Calculated properties

Experiment gives NbNO (P21/c) a band gap of 2.1 eV (film). With PBEsol, we obtain for NbNO (I4$_1$md) a calculated E$_{gap}$ of 1.04 eV.